First-principles data

r²SCAN, from the elastic constants run on fcc thorium finished: longitudinal sound speed of a polycrystal = 3.05 km/s, shear sound speed of a polycrystal = 1.86 km/s, Debye temperature from the elastic constants = 189 K; vs experimental value: longitudinal speed of sound 2850 m/s (fcc), transverse speed of sound 1.56 km/s (polycrystal, 293 K), Debye temperature 163 K (low temperature limit)
r²SCAN+rVV10, from the elastic constants run on ZrLa2O5 (space group Pnma, orthorhombic) finished: longitudinal sound speed of a polycrystal = 5.82 km/s, shear sound speed of a polycrystal = 3.06 km/s, Debye temperature from the elastic constants = 400 K
r²SCAN, from the elastic constants run on Mg16TeS15 (space group I-43m, cubic) finished: longitudinal sound speed of a polycrystal = 6.19 km/s, shear sound speed of a polycrystal = 3.04 km/s, Debye temperature from the elastic constants = 351 K
r²SCAN, from the elastic constants run on Ga3InO6 (space group P-1, triclinic) finished: longitudinal sound speed of a polycrystal = 6.49 km/s, shear sound speed of a polycrystal = 3.38 km/s, Debye temperature from the elastic constants = 495 K
r²SCAN+rVV10, from the elastic constants run on V5Te4 (space group C2/m, monoclinic) finished: longitudinal sound speed of a polycrystal = 3.93 km/s, shear sound speed of a polycrystal = 2.31 km/s, Debye temperature from the elastic constants = 268 K
r²SCAN, from the elastic constants run on HgWO4 (space group C2/c) finished: longitudinal sound speed of a polycrystal = 3.75 km/s, shear sound speed of a polycrystal = 1.99 km/s, Debye temperature from the elastic constants = 268 K
r²SCAN+rVV10, from the elastic constants run on Cs6MgO4 (space group P63mc) finished: longitudinal sound speed of a polycrystal = 2.56 km/s, shear sound speed of a polycrystal = 1.13 km/s, Debye temperature from the elastic constants = 123 K
r²SCAN, from the elastic constants run on In16Zn7PbO32 (space group P-43m, cubic) finished: longitudinal sound speed of a polycrystal = 5.76 km/s, shear sound speed of a polycrystal = 2.87 km/s, Debye temperature from the elastic constants = 407 K
r²SCAN, from the elastic constants run on lithium copper vanadate (LiCuVO4) (space group Imma, orthorhombic) finished: longitudinal sound speed of a polycrystal = 6.31 km/s, shear sound speed of a polycrystal = 3.47 km/s, Debye temperature from the elastic constants = 520 K
r²SCAN+rVV10, from the elastic constants run on ZnHf3O (space group Cmcm, orthorhombic) finished: longitudinal sound speed of a polycrystal = 4.73 km/s, shear sound speed of a polycrystal = 2.67 km/s, Debye temperature from the elastic constants = 347 K
r²SCAN+rVV10, from the elastic constants run on SrPtIn6 (space group P4/mmm) finished: longitudinal sound speed of a polycrystal = 3.42 km/s, shear sound speed of a polycrystal = 1.70 km/s, Debye temperature from the elastic constants = 193 K
r²SCAN+U, from the elastic constants run on VBa3O5 (space group I4/mcm, tetragonal) finished: longitudinal sound speed of a polycrystal = 4.65 km/s, shear sound speed of a polycrystal = 2.47 km/s, Debye temperature from the elastic constants = 314 K
r²SCAN+rVV10, from the elastic constants run on Ba3Ta2O7 (space group I4/mmm) finished: longitudinal sound speed of a polycrystal = 5.51 km/s, shear sound speed of a polycrystal = 2.96 km/s, Debye temperature from the elastic constants = 396 K
r²SCAN+U, from the elastic constants run on K2FeF5 (space group C2/m) finished: longitudinal sound speed of a polycrystal = 4.69 km/s, shear sound speed of a polycrystal = 2.66 km/s, Debye temperature from the elastic constants = 357 K
r²SCAN+rVV10, from the elastic constants run on Sc3Cu4Si4 (space group Immm) finished: longitudinal sound speed of a polycrystal = 7.04 km/s, shear sound speed of a polycrystal = 4.23 km/s, Debye temperature from the elastic constants = 566 K
r²SCAN, from the elastic constants run on ZrY4N5 (space group Immm, orthorhombic) finished: longitudinal sound speed of a polycrystal = 7.80 km/s, shear sound speed of a polycrystal = 4.77 km/s, Debye temperature from the elastic constants = 650 K
r²SCAN, from the elastic constants run on Rh3Sc3SiP2 (space group P-62m, hexagonal) finished: longitudinal sound speed of a polycrystal = 6.59 km/s, shear sound speed of a polycrystal = 3.53 km/s, Debye temperature from the elastic constants = 473 K
r²SCAN+rVV10, from the elastic constants run on Ti3ZrN4 (space group Pm-3m, cubic) finished: longitudinal sound speed of a polycrystal = 9.50 km/s, shear sound speed of a polycrystal = 5.61 km/s, Debye temperature from the elastic constants = 850 K
r²SCAN+rVV10, from the elastic constants run on CaGaN (space group P4/nmm) finished: longitudinal sound speed of a polycrystal = 6.17 km/s, shear sound speed of a polycrystal = 3.70 km/s, Debye temperature from the elastic constants = 484 K
r²SCAN, from the elastic constants run on MoAl6Lu17O36 (space group P1, triclinic) finished: longitudinal sound speed of a polycrystal = 5.75 km/s, shear sound speed of a polycrystal = 3.04 km/s, Debye temperature from the elastic constants = 436 K
r²SCAN, from the elastic constants run on okayamalite (Ca2SiB2O7) finished: longitudinal sound speed of a polycrystal = 9.21 km/s, shear sound speed of a polycrystal = 5.33 km/s, Debye temperature from the elastic constants = 813 K
r²SCAN, from the elastic constants run on ScTi7Ta8C16 (space group P-1) finished: longitudinal sound speed of a polycrystal = 7.75 km/s, shear sound speed of a polycrystal = 4.76 km/s, Debye temperature from the elastic constants = 708 K
r²SCAN, from the elastic constants run on antifluorite magnesium germanide finished: longitudinal sound speed of a polycrystal = 6.25 km/s, shear sound speed of a polycrystal = 3.99 km/s, Debye temperature from the elastic constants = 469 K; vs experimental value: Debye temperature 492 K (from elastic constants measured by sound velocities at 80-300 K)
r²SCAN+rVV10, from the elastic constants run on HgCs2GeTe4 (space group I-42m, tetragonal) finished: longitudinal sound speed of a polycrystal = 2.35 km/s, shear sound speed of a polycrystal = 1.27 km/s, Debye temperature from the elastic constants = 123 K
r²SCAN, from the elastic constants run on Al3TaTi4 (space group P4/mmm, tetragonal) finished: longitudinal sound speed of a polycrystal = 5.88 km/s, shear sound speed of a polycrystal = 2.99 km/s, Debye temperature from the elastic constants = 400 K
r²SCAN+D3, from the elastic constants run on TiTe7S16 (space group R-3m, rhombohedral) finished: longitudinal sound speed of a polycrystal = 3.74 km/s, shear sound speed of a polycrystal = 2.14 km/s, Debye temperature from the elastic constants = 216 K
r²SCAN, from the elastic constants run on Mg26PbSe27 (space group Fm-3m, cubic) finished: longitudinal sound speed of a polycrystal = 5.33 km/s, shear sound speed of a polycrystal = 3.18 km/s, Debye temperature from the elastic constants = 381 K